First-principles data

compound  symmetry  case  functional  result  expt.
MgGeN$_{2}$  #92  -  DFT-r2SCAN  E$_{f}$ -0.70 eV/atom  -
KTlAl$_{2}$O$_{4}$  #61  -  DFT-r2SCAN  mass density 5.09 g/cm³; E$_{compound}$ − E$_{competing}$ phases 6 meV atom⁻¹; cohesive energy 5.25 eV/atom  -
Ba$_{3}$Cu$_{3}$Ge$_{20}$  #223  -  r2SCAN+rVV10  minimum optical vibrational frequency 29 cm^-1; ω$_{max}$(Γ) without LO-TO splitting 257 cm^-1; in-phase vibration frequency of Ba and its periodic replicas 59 cm^-1  -
FePdP  P-62m  transition: Néel  r2SCAN disordered spins  T_N^MFA (disordered-spin method) 694 K  -
WO2  P42/mnm  -  r2SCAN+U  mean atomic volume 11.7 Å³/atom  WO2 (P21/c): volume 11.09 Å³/atom (diffraction)
Hf$_{2}$B$_{2}$N  #194  -  DFT-r2SCAN  mass density 12.30 g/cm³; E$_{compound}$ − E$_{competing}$ phases 59 meV atom⁻¹; cohesive energy 7.33 eV/atom; total density of states (TDOS) at E$_{F}$ 0.32 per eV per atom  -
Ba2C12HF  P3m1  -  DFT-r2SCAN  mean atomic volume 12.2 Å³/atom  -
Ag$_{4}$Pd$_{4}$Au$_{2}$Po$_{4}$Te$_{7}$  #166  -  r2SCAN+rVV10  shear modulus 18 GPa; Young's modulus (Y) 49 GPa  -
ScTaCo$_{2}$Bi$_{2}$  #122  -  DFT-PBEsol  incompressibility 134 GPa  -
NdCuO3  Pnma  -  r2SCAN+U  mean atomic volume 12.3 Å³/atom  -
Bi$_{3}$S$_{4}$  #166  -  r2SCAN+D4  net magnetic moment μ 0.00 μ_B/atom  -
AgRh3As2Se6  P1  -  r2SCAN+rVV10  incompressibility 118 GPa  -
lead platinum oxide PbPtO2  Imma, orthorhombic  -  r2SCAN with spin-orbit coupling  E$_{inv}$ (r2SCAN, negative for inverted bands) 0.08 eV  -
Mg$_{3}$B$_{5}$C  #65  -  DFT-r2SCAN  mass density 2.82 g/cm³; E$_{compound}$ − E$_{competing}$ phases 36 meV atom⁻¹; cohesive energy 5.00 eV/atom; total density of states (TDOS) at E$_{F}$ 0.13 per eV per atom  -
MgPtO3  C2/m  -  DFT-r2SCAN  incompressibility 156 GPa  -
InBi  #129  -  r2SCAN+rVV10  plasma frequency ω$_{p}$ along a 3.88 eV; plasma frequency along the b axis 3.88 eV; Drude plasma frequency for E ∥ c 2.93 eV; max. eigenvalue of the ω$_{p}$ tensor 3.88 eV  -
LiSc$_{2}$O$_{3}$  #139  -  DFT-r2SCAN  net magnetic moment μ 0.00 μ_B/atom  -
CrHf$_{2}$Ge$_{2}$TaN$_{8}$  #17  -  DFT-HSE06  calculated E$_{g}$ 0.68 eV  -
Bi2MnTiO6  R3  -  a switching path (energies and Berry phases in r2SCAN+U)  ideal polarisation reversal field 30.3 MV/cm  -
NaLiB$_{2}$C$_{2}$  #194  -  DFT-r2SCAN  E$_{f}$ -0.28 eV/atom  -
HfTiNb4S18  Pm  -  vdW-DF-cx  mean atomic volume 17.9 Å³/atom  -
Ga$_{4}$GeSe$_{4}$  #82  -  r2SCANh  calculated minimum direct energy gap 2.22 eV; calculated electronic band gap E$_{g}$ with SOC included 2.10 eV; mass density 5.04 g/cm³; E$_{compound}$ − E$_{competing}$ phases 21 meV atom⁻¹  -
Fe2Se3S  P21  -  G₀W₀@r2SCAN  electron energy at the onset of rapid impact ionization from G0W0 2.2 eV; one-shot GW band gap adopted for the impact-ionization rate calculation 0.95 eV; onset energy of fast impact ionization for holes (G0W0) 2.8 eV; G0W0 electron lifetime at 15 eV above the CBM 0.51 fs  -
GeRe$_{2}$O$_{6}$  #162  -  DFT-HSE06  calculated E$_{g}$ 1.08 eV  -
Al$_{6}$WO$_{12}$  #148  -  DFT-HSE06  calculated minimum direct energy gap 4.70 eV; calculated electronic band gap E$_{g}$ with SOC included 4.56 eV  -
GdSiBO$_{5}$  #14  -  DFT-r2SCAN  mean atomic volume 10.8 Å³/atom  -
Cu2Pa4O11  C2221  -  r2SCAN+U  net magnetic moment μ 0.00 μ_B/atom  -
TiSBr  #59  -  r2SCAN+rVV10  shear modulus 27 GPa; Young's modulus (Y) 63 GPa  -
Tl$_{2}$Ga$_{4}$Te$_{9}$ (121) surface  #83  -  DFT-r2SCAN  γ$_{surf}$ 0.23 J/m^2  -
CaFeSn(PO4)3  R3c  -  Boltzmann equation in the hybrid HSE06  κ$_{C}$/(κ$_{P}$ + κ$_{C}$) at 300 K (phonon BTE, HSE06) 27.37 %; mean frequency-normalised phonon linewidth at 300 K from HSE06 Boltzmann transport 3.63 %  -
LiTiO2  P-4m2  -  DFT-r2SCAN  incompressibility 143 GPa  -
InAl3As4  I-42m  (104) surface  r2SCAN+rVV10  E$_{vac}$ − E$_{VBM}$ 5.53 eV  -